First-principles data

compound & space group & case & theory & theoretical band gap [eV] & lab value \\
\hline
monoclinic Mn7Si3O14 & P21 & - & HSE06 & 2.20 & - \\
antiperovskite Sc3AlC & Pm-3m & - & r2SCAN+rVV10 & 0.00 & - \\
tetradymite-type Bi2TeSe2 & - & - & HSE06 & 1.01 & Bi2TeSe2 (alloy, R-3m): band gap = 0.25 eV (ARPES at 10-80 K) \\
rhombohedral zinc hexafluorozirconate (ZnZrF6) & R-3 & - & HSE06 & 8.51 & - \\
tetragonal La4Bi3Te & I4/mmm & - & r²SCAN & 0.00 & - \\
K2CuNbSe4 & Fddd & - & HSE06 & 2.53 & - \\
monoclinic C4N5S3 & P21/c & - & HSE06 & 0.58 & - \\
triclinic KHg & P-1 & - & r²SCAN & 0.00 & band gap = 0 eV (a metal, no gap) \\
tetragonal Ga2MoO6 & P42/mnm & start: r²SCAN & GW (G0W0 from r2SCAN) & 2.11 & - \\
cubic TiSi26C27 & F-43m & - & r2SCANh & 2.32 & - \\
CaAl2O4 & P21/m & - & HSE06 & 6.95 & - \\
orthorhombic MgCuAs & Pnma & - & HSE06 & 0.45 & - \\
tetragonal LuNi2Ge2 & I4/mmm & - & r2SCAN+rVV10 & 0.00 & - \\
monoclinic Cd2ZnTe3 & Cc & - & HSE06 & 1.66 & - \\
cubic TaSb & P213 & - & HSE06 & 0.00 & - \\
monoclinic K5BaTaP4 & Cc & - & HSE06 & 1.90 & - \\
tetragonal AuIn5Se8 & P-42m & - & HSE06 & 0.91 & - \\
SrIn2O4 & Pnma & - & DD-RSH-CAM with spin-orbit coupling & 4.61 & band gap = 3.6 eV (tunnel structure) \\
CaZrNi2Si2 & P-3m1 & - & r²SCAN & 0.00 & - \\
chalcopyrite BeGeP2 & - & - & DD-r2SCANH with spin-orbit coupling & 1.62 & - \\
Ta2Au & P42/mnm & - & r²SCAN & 0.00 & - \\
triclinic Sr5Mo2N7 & P-1 & - & HSE06 & 2.09 & - \\
rocksalt lead telluride & Fm-3m & - & HSE06 & 1.12 & band gap = 0.32 eV (298 K) \\
tetragonal CuCd2GaSe4 & I-42m & - & HSE06+D3 & 1.47 & - \\